Q: What does revPBE+D3 give for willemite-type Zn2GeO4?
A: The average volume per atom is 13.7 Å³ per atom.
Experimentally, Zn2GeO4 (R-3) has a volume of 13.41 Å³/atom (diffraction).

Task: estimate the revPBE result for B2 PdAl (Pm-3m).
Answer: average volume per atom 14.8 Å³ per atom

Q: What does GGA-PBEsol give for SrSn2Se4 (Fdd2) (remark: it relaxed far from the starting structure)?
A: The average volume per atom is 28.9 Å³ per atom.
In the lab, it shows a volume of 28.99 Å³/atom (293 K, diffraction).

Q: What does PBE0 give for CsCl-type CsBr?
A: The average volume per atom is 41.2 Å³ per atom.

Task: estimate the B3LYP result for SmRh2 (Fd-3m).
Answer: average volume per atom 18.6 Å³ per atom
As measured, SmRh2 (Fd-3m) has a volume of 17.86 Å³/atom (diffraction).

Q: What does GGA-PBE give for Na7Co2O6 (C2/c)?
A: The average volume per atom is 14.7 Å³ per atom.
In experiments on it, the volume is 14.47 Å³/atom (diffraction).

Q: What does r²SCAN give for L21 Rh2CuSn?
A: The average volume per atom is 14.6 Å³ per atom.
Experimentally, it has a volume of 14.51 Å³/atom (diffraction).

Q: What does revPBE+D3 give for Li2In2GeS6 (Cc)?
A: The average volume per atom is 21.3 Å³ per atom.
Measurements on Li2In2GeS6 (Cc) find a volume of 22.29 Å³/atom (296 K, diffraction).